At the DFT (r2SCAN) level, LiGe2N3 (space group Cmc21) shows a computed band-gap energy of 3.5 eV. Experiment gives LiGe2N3 (Cmc21) a band gap of 3.9 eV (powder, diffuse reflectance).
At the r2SCAN+U level, AgMnO2 (space group C2/m) (at 600 K) shows a phonon frequency below which 50% of the heat is carried for a grain size of 100 nm of 117 cm⁻¹ and a phonon frequency below which 90% of the heat is carried for a grain size of 100 nm of 359 cm⁻¹.